Computed values

L12 CoPt$_3$, Ni-for-Co substitution, 1 in 8 | MACE-MPA-0 (machine-learned potential) | substitution energy: -0.05 eV
(0001)-oriented corundum-type In$_2$O$_3$ surface (R$\bar{3}$c), 9.7 Å film | WC | surface energy: 1.23 J/m2
tetragonal Sc$_2$NbSi$_2$ (P4/mbm), Hf-for-Sc substitution, 1 in 12 | r2SCAN+SOC | density of states within about 0.4 eV of the Fermi level: 0.722 states/eV per atom
TiSnPt2Se8 (P3m1), Al substituting for Sn, 1 in 4 | r2SCAN+D3(BJ) | density of states within about 0.4 eV of the Fermi level: 0.252 states/eV per atom
(0 0 1)-oriented orthorhombic ZrCuGe surface (Pnma), 3.7 Å film | r2SCAN | density of states within about 0.2 eV of the Fermi level: 0.653 states/eV per atom
monoclinic WSi$_5$C$_6$ (P2), N-for-C substitution (next to 3 Si and 1 W), 1 in 12 | HSE06 | density of states within about 0.4 eV of the Fermi level: 0.283 states/eV per atom
monoclinic CrGaSe$_3$ (P2$_1$/m) | HISS | calculated band gap: 1.69 eV
Sc2Ni5Cu5 (Pmmm), neutral Ni vacancy (next to 5 Cu and 3 Ni), 24-atom cell | r2SCAN+rVV10 | density of states within about 0.4 eV of the Fermi level: 0.673 states/eV per atom
TiO$_2$-II (Pbcn), Ir-for-Ti substitution, 1 in 8 | HLE17 | calculated widest gap near the Fermi level: 0.875 eV | calculated gap between filled and empty levels: 0.258 eV; vs expt.: TiO2 (Pbcn): band gap 3.18 eV (powder, nanostructure, valence-loss EELS and UV-VIS diffuse reflectance)
(0 0 1)-oriented orthorhombic RbBeF$_3$ surface (P2$_1$2$_1$2$_1$), 6.3 Å film | HSEsol | calculated band gap: 8.27 eV
(11$\bar{2}$0)-oriented hexagonal Ti$_4$SiC$_2$S surface (P$\bar{6}$m2), 7.7 Å film | PBEsol | surface energy: 2.54 J/m2
In3Al3NP5 (P3m1) | HSE06 | energy of formation: -0.38 eV/atom
TiMnIrZn (F-43m), (110) surface, 8.5 Å film | r2SCAN (remark: doubtful) | surface energy: 1.81 J/m2
tetragonal Mg$_2$Pd$_5$P$_2$ (P4/mmm), Li-for-Pd substitution (14-fold site), 1 in 20 | r2SCAN-L | density of states within about 0.4 eV of the Fermi level: 0.248 states/eV per atom
Ti2WNi (Fm-3m), Zr substituting for Ti, 1 in 16 | HSE06 | substitution energy: 0.58 eV
(11$\bar{2}$0)-oriented rhombohedral MgY$_2$GeO$_6$ surface (R$\bar{3}$), 8.1 Å film | r2SCAN | electron affinity: 2.61 eV